Simulation summary

Ge₂Si (#12) by DFT (PBEsol) → unit-cell parameter a 13.12 Å, lattice parameter b 3.963 Å, lattice constant c 5.594 Å, β angle of the conventional unit cell 115.2 degrees
C40 HfSn₂ by r2SCAN meta-GGA → unit-cell parameter a 5.511 Å, lattice constant c 7.625 Å; vs measured: a = 5.487, c = 7.625 Å